{"compound": "hexagonal Ba2Cu2PSb", "space_group": "P-6m2", "method": "PET-OMAD-S (machine-learned potential)", "C44 [GPa]": 30.21}
{"compound": "cubic Li3Ga", "space_group": "Fm-3m", "method": "PBEsol", "C44 [GPa]": 32.89, "Poisson's ratio (Hill)": 0.240}
{"compound": "trigonal Al3P2As", "space_group": "P3m1", "method": "GFN1-xTB (tight binding)", "C44 [GPa]": 29.73, "Poisson's ratio (Hill)": 0.287, "Vickers hardness HV from an empirical formula [GPa]": 5.200, "longitudinal acoustic velocity (polycrystalline average) [km/s]": 6.407, "transverse sound velocity vt of the polycrystalline aggregate [km/s]": 3.501, "θD from the mean sound velocity [K]": 418.3}
{"compound": "tetragonal In3GaAs2Bi2", "space_group": "P-4m2", "system": "cell parameters taken from In3GaAs2Sb2", "method": "PBE", "remark": "doubtful", "C44 [GPa]": 21.47, "Poisson's ratio (Hill)": 0.357, "longitudinal acoustic velocity (polycrystalline average) [km/s]": 3.309, "transverse sound velocity vt of the polycrystalline aggregate [km/s]": 1.560, "θD from the mean sound velocity [K]": 165.6}
{"compound": "rhombohedral Cd2Zn2S3Se", "space_group": "R3m", "method": "Stillinger-Weber (force field)", "C44 [GPa]": 30.97, "Poisson's ratio (Hill)": 0.296, "longitudinal acoustic velocity (polycrystalline average) [km/s]": 5.037, "transverse sound velocity vt of the polycrystalline aggregate [km/s]": 2.709, "θD from the mean sound velocity [K]": 317.6}
{"compound": "Al", "space_group": "Fm-3m", "method": "AM05", "C44 [GPa]": 43.98, "Poisson's ratio (Hill)": 0.308, "longitudinal acoustic velocity (polycrystalline average) [km/s]": 7.041, "transverse sound velocity vt of the polycrystalline aggregate [km/s]": 3.707, "θD from the mean sound velocity [K]": 488.9, "observed": "C44 28 GPa (fcc, single crystal, 298 K), Poisson's ratio 0.33 (fcc), longitudinal speed of sound 6.32 km/s (at 5 MHz), transverse speed of sound 3100 m/s (fcc, 293 K), Debye temperature 428 K (compiled low-temperature limit)"}
{"compound": "TaIrCoAl", "space_group": "P4mm", "method": "PET-OMat-S (machine-learned potential)", "C44 [GPa]": 107.1, "Poisson's ratio (Hill)": 0.309, "longitudinal acoustic velocity (polycrystalline average) [km/s]": 4.989, "transverse sound velocity vt of the polycrystalline aggregate [km/s]": 2.621, "θD from the mean sound velocity [K]": 362.4}
{"compound": "LiAuGa2", "space_group": "Fm-3m", "method": "PBEsol", "C44 [GPa]": 39.26, "Poisson's ratio (Hill)": 0.409}